{"formula": "Zr₄CBi₄", "sg": "I4/mmm", "xc": "PBEsol", "average DOS within approximately ±0.2 eV of the Fermi level [states/eV per atom]": 0.989, "elastic stiffness coefficient c11 [GPa]": 71.88, "elastic stiffness coefficient c12 [GPa]": 43.38, "elastic stiffness coefficient c13 [GPa]": 56.92, "elastic stiffness coefficient c33 [GPa]": 117.6, "elastic stiffness coefficient c44 [GPa]": -12.15}
{"formula": "SrCO₃", "sg": "Pnma", "xc": "PBE", "E_f [eV/atom]": -2.3, "experiment": "formation enthalpy -1218 kJ/mol (strontianite, 298 K)"}
{"formula": "β-CuCl", "xc": "PBEsol", "volume per atom [Å^3/atom]": 19, "experiment": "volume 21.25 Å³/atom (diffraction)"}
{"formula": "Si3Sn", "sg": "P-4m2", "case": "+1.6% biaxial strain in the (001) plane", "xc": "HSE06@PBE", "theoretical E_g (direct) [eV]": 0.998}
{"formula": "ellisite (Tl₃AsS₃)", "xc": "PBE", "volume per atom [Å^3/atom]": 29, "experiment": "volume 26.41 Å³/atom (diffraction)"}
{"formula": "SnWS₂Se₂", "sg": "P3m1", "xc": "r²SCAN+rVV10", "elastic stiffness coefficient c33 [GPa]": 37.77, "elastic stiffness coefficient c44 [GPa]": 11.75, "VRH Poisson's ratio": 0.237}
{"formula": "HfPbSe₂Te₂", "case": "nanosheet", "xc": "LDA", "remark": "doubtful", "WF [eV]": 5.1}
{"formula": "W2Mo2S5Se3", "case": "sheet, +1.2% uniaxial strain in its plane, at right angles to a shortest lattice vector", "xc": "PBEsol", "remark": "doubtful", "ionisation energy [eV]": 5.4}
{"formula": "theta-Al₂O₃", "case": "(001) in-plane biaxial strain of -1.5%", "xc": "LDA", "volume per atom [Å^3/atom]": 9, "experiment": "unstrained Al2O3 (C2/m): volume 9.37 Å³/atom (diffraction)"}
{"formula": "CuSO₄", "sg": "F-43m", "case": "external pressure of 1.5 GPa", "xc": "MACE-MPA-0 (machine-learned potential)", "volume per atom [Å^3/atom]": 20, "experiment": "CuSO4 (Pnma) at ambient pressure: volume 11.30 Å³/atom (diffraction)"}
{"formula": "In₃Ga₂P₄As", "sg": "R3m", "case": "uniaxial strain ∥ [0001]: +1.5%", "xc": "PBE", "E_strain [meV atom⁻¹]": 1.888, "uniaxial stress (tension positive) [GPa]": 1.683}
{"formula": "Cu₂InGaO₄", "sg": "P2/m", "case": "uniaxial strain ∥ [100]: -1%", "xc": "LDA", "electron band mass [mₑ]": 0.49}
{"formula": "WCrO6", "sg": "P4mm", "xc": "revTPSS", "E_f [eV/atom]": -1.6}
{"formula": "Cd4Hg4Te7Se", "sg": "P3m1", "case": "+0.8% biaxial strain in the (10-10) plane", "xc": "PW91", "remark": "doubtful: so small a gap may close between the k-points", "theoretical E_g [eV]": 0.1}
{"formula": "cubic K₂TeCl₆", "sg": "Fm-3m", "xc": "PBE", "hole conductivity effective mass (directional harmonic mean) [mₑ]": 1.775}
{"formula": "ZB InP", "xc": "PBE", "theoretical E_g (direct) [eV]": 0.713, "experiment": "band gap 1.29 eV (zincblende, 300 K)"}
{"formula": "Ge₂Bi₂Te₅", "sg": "R3m", "case": "(0001) biaxial strain, ε_∥ = +2%, ε_⊥ = 0", "xc": "LDA", "theoretical E_g [eV]": 0.3}
{"formula": "Mn₆InGaC₂", "sg": "P4/mmm", "case": "(001) in-plane biaxial strain of +3%", "xc": "TPSS", "net spin moment [μ_B/atom]": 1.3}
{"formula": "SrGa2HfO6", "sg": "Imm2", "xc": "PBE", "remark": "doubtful: it includes the strain energy of another functional's geometry", "E_f [eV/atom]": -2.5}
{"formula": "Mg₂Zn₃O₅", "sg": "Imm2", "case": "uniaxial strain ∥ [100]: -1%", "xc": "PBEsol", "a-axis lattice constant [angstrom]": 3.200, "lattice constant b [angstrom]": 16.06, "c-axis length [angstrom]": 4.600, "calculated density [g/cm^3]": 4.562, "nearest-neighbor distance averaged over all atoms [angstrom]": 1.968, "minimum first-shell distance around O [angstrom]": 1.962}
{"formula": "ZrSiO₄", "sg": "Cmmm", "case": "external pressure of 3 GPa", "xc": "PBEsol", "hole conductivity effective mass (directional harmonic mean) [mₑ]": 1.680}
{"formula": "CoZnSiO₄", "sg": "Imma", "case": "(100) biaxial strain, ε_∥ = +2%, ε_⊥ = 0", "xc": "rigid-ion Morse (force field)", "E_strain [meV atom⁻¹]": 9.835, "average in-plane normal stress (+ tensile, − compressive) [GPa]": 7.555}
{"formula": "Y2GaAlN4", "sg": "P3m1", "case": "at 3 GPa", "xc": "PBE", "theoretical E_g [eV]": 1.2}
{"formula": "In₂PAs", "sg": "P-4m2", "xc": "PET-OMat-S (machine-learned potential)", "isotropic shear modulus μ (Hill approximation) [GPa]": 28.59, "Young's modulus E in the Hill approximation [GPa]": 72.63, "elastic stiffness coefficient c11 [GPa]": 97.44, "elastic stiffness coefficient c12 [GPa]": 21.06, "elastic stiffness coefficient c13 [GPa]": 39.93, "elastic stiffness coefficient c33 [GPa]": 77.42}